Simulation summary

When ZnAuGe2 (space group Pmn21) is calculated with DFT (PBE), the formation enthalpy is 0.1 eV/atom.
We ran PET-OMAD-S (machine-learned potential) on Hf6ZrN7 (space group C2/m) and found that its formation enthalpy is -1.9 eV/atom.
When L21 Ni2MgSn is calculated with DFT (PBE) (remark: doubtful: it includes the strain energy of another functional's geometry), the formation enthalpy is -0.2 eV/atom.
When Na2Li4MnCl8 (space group I4/mmm) is calculated with RPBE (remark: doubtful: it includes the strain energy of another functional's geometry), the formation enthalpy is -1.6 eV/atom.
When a 2D slab of VNbSe4 (space group P2/m) (layer count 1) is calculated with PBE+D3(BJ), the formation enthalpy is -0.6 eV/atom.
When B20 NiSi is calculated with r2SCAN meta-GGA, the formation enthalpy is -0.4 eV/atom. In the lab, NiSi (Pnma) shows a formation enthalpy of -85.9 kJ/mol.
We ran rSCAN on Sn2PbGeSi4O16 (space group Cm) (remark: doubtful: it includes the strain energy of another functional's geometry) and found that its formation enthalpy is -2.2 eV/atom.
We ran DFT-LDA on InSe (space group Pnnm) (remark: doubtful: it includes the strain energy of another functional's geometry) and found that its formation enthalpy is -0.5 eV/atom. When InSe (R3m) is measured, the formation enthalpy is -118 kJ/mol, or -0.6114 eV/atom (powder, 298 K, standard enthalpy from Barin's thermochemical tables).
We ran r2SCAN meta-GGA on ScGaO3 (space group C2/m) (remark: doubtful: it includes the strain energy of another functional's geometry) and found that its formation enthalpy is -3.0 eV/atom.
When TiW (space group Cmmm) is calculated with DFT-LDA, the formation enthalpy is -0.1 eV/atom.
When a sheet of Zr2Ti2Te3Se5 is calculated with DFT (PBE), the formation enthalpy is -1.0 eV/atom.
When HfZrO4 (space group P21/m) is calculated with SevenNet-l3i5+D3(BJ) (machine-learned potential), the formation enthalpy is -3.5 eV/atom.
We ran DFT (PBEsol) on Ti4Al2CN (space group P-3m1) (remark: doubtful: it includes the strain energy of another functional's geometry) and found that its formation enthalpy is -1.1 eV/atom.
When Mo2AsP3 (space group Cm) is calculated with PET-MAD-S 1.6 (machine-learned potential), the formation enthalpy is -0.4 eV/atom.
We ran PBE+D3 on Sn4Se3S5 (space group Cm) (remark: doubtful: it includes the strain energy of another functional's geometry) and found that its formation enthalpy is -0.4 eV/atom.
When BiSbTe3 (space group P2/m) is calculated with optB88-vdW (remark: doubtful: it includes the strain energy of another functional's geometry), the formation enthalpy is -0.2 eV/atom.